Computed values

Task: estimate the DFT-LDA result for rocksalt YS.
Answer: electronic DOS in a window of about ±0.2 eV centered on the Fermi energy 0.430 states/eV per atom, average band velocity magnitude at EF 9.177 10⁵ m/s, isotropic shear modulus μ (Hill approximation) 51.45 GPa, Young's modulus (Voigt–Reuss–Hill average) 133.8 GPa, stiffness matrix element C11 278.4 GPa and stiffness matrix element C12 28.05 GPa
In the lab, it shows a shear modulus of 48.9 GPa (from the elastic constants, on a single crystal), a Young's modulus of 125.5 GPa (single crystal, isotropic average of ultrasonic single-crystal elastic constants), a C11 of 250 GPa and a C12 of 20 GPa.

Q: What does SCAN give for tetragonal Sn₂Ni₂La (#139)?
A: The electronic DOS in a window of about ±0.2 eV centered on the Fermi energy is 0.759 states/eV per atom.